Calculated properties

formula, space group, system, experiment, functional, volume [Å³/atom]
Cd2 Nb1, "P6/mmm, #191", -, -, PBEsol, 18.9
C3 Nb3 Zr1, "R3m, #160", at 3 GPa, -, PBEsol, 12.5
ZrS2, Pbca, -, -, PET-MAD-S 1.6 (machine-learned potential), 20.1
Au1 Br1 Cl3 K2, "Amm2, #38", -, -, HSE06, 31.9
N1 Ti1 W1, "Imma, #74", -, -, r2SCAN, 12.0
Ni3In2Ag, P6/mmm, -, -, SG4, 16.4
P-Ti3AlC, -, -, -, PBEsol, 14.2
Ag1 Pt2 Zn1, "Pmm2, #25", -, -, SevenNet-0 (machine-learned potential), 15.8
Ba2Ag, I4/mmm, -, -, r2SCAN, 43.7
Ir1 Ni1, "P4/mmm, #123", -, -, PBEsol, 12.3
YGa3, Pm-3m, -, -, TM, 18.4
WAlS4, Cmmm, -, -, AM05, 18.8
Al7 As1 In1 N5 P2, "Pm, #6", -, -, HSE06, 14.4
Mg1 Na1 Sb1, "F-43m, #216", -, Mg1 Na1 Sb1 (P4/nmm): volume = 27.57 Å³/atom (diffraction), WC, 27.8
Cu2 Ga2 La1 Zr1, "P-6m2, #187", -, -, BEEF-vdW, 19.8
In3NbO4, Imm2, -, -, SCAN+rVV10, 18.2
Al1 In3 N6 Sc2, "C2/m, #12", -, -, PET-OMAD-S (machine-learned potential), 11.4
Sr5Se4Te, Immm, -, -, HSE06, 32.2
Al5 N2 P3, "R3m, #160", -, -, LDA, 15.8
Al1 Ga4 Pt2 Sr1, "Amm2, #38", -, -, r2SCAN, 18.5
Bi1 Cl1 Hg3 I2, "Pm, #6", -, -, AM05, 34.5
Ag1 Hf2 In1, "P4/mmm, #123", -, -, PET-OMat-S (machine-learned potential), 20.6
Ag1 Al3 Co2, "P4/mmm, #123", -, -, PBEsol, 12.8
Hf2 Rh1 Zr1, "P4/mmm, #123", -, -, rSCAN, 19.6